Formula; Space group; Case; Method; Remark; Result; expt.
C3H3N7S3; P-1, #2; -; rVV10; -; enthalpy of formation 0.26 eV/atom; -
FePdNi; Cmcm, #63; -; PET-OMat-S (machine-learned potential); -; θD^el 424.6 K; -
ScGa2; P6/mmm, #191; -; r2SCAN; -; cell volume per atom 17.5 A^3/atom; ScGa2 (Imma): volume 18.06 Å³/atom (diffraction)
H4Pb2CuO4Cl2; P4mm; -; HSE06; -; total magnetic moment per atom 0.08 μB per atom; -
Sr2Fe3O5; Cmmm; spins alternating (001) planes; r2SCAN; -; total magnetic moment per atom 0.00 μB per atom; -
ordered Ge0.875Si0.125; P-4m2, #115; +1% uniaxial strain along [100]; r2SCAN; without LO-TO splitting; ω_max(Γ) 397 cm-1; -
Ga2TeSe4; I4/m, #87; +2% uniaxial strain along [001], other dimensions held; PBEsol; -; calculated direct band gap 1.512 eV; -
LaSm3N4; Pm-3m; -1.2% uniaxial strain along [110]; PBEsol; -; "spin polarization near the Fermi level 98.92 %; largest atomic spin magnetic moment 5.079 μ_B; E(ε) − E(0) 1.409 meV atom⁻¹; applied uniaxial stress (σ > 0 for tension) -2.339 GPa"; -
Ba5Bi2OSe; P4/mmm, #123; on the lattice of Ba5Bi2OTe; SevenNet-0+D3(BJ) (machine-learned potential); -; bulk modulus B 28 GPa; -
Ba4NiP; P2/m, #10; -; PET-OMat-S (machine-learned potential); -; cell volume per atom 48.2 A^3/atom; -
SrReF6; R-3m; -; TM; -; enthalpy of formation -2.80 eV/atom; -
SrHOCl; P3m1, #156; -; SevenNet-l3i5 (machine-learned potential); -; E − E(C2/m) 19.10 meV atom⁻¹; -